Formula  Symmetry  experiment  Method  Volume [Å³ per atom]
C18H24CuN12O10V2  P-1  -  r²SCAN+rVV10  9.9
C2H4O2N2  P21/c  volume = 8.97 Å³/atom (100 K, diffraction)  r²SCAN+rVV10  8.6
MnPt5Bi  P4/mmm  -  DFT (r2SCAN)  17.5
C16H11AgN4O3  P-1  -  r²SCAN+rVV10  10.6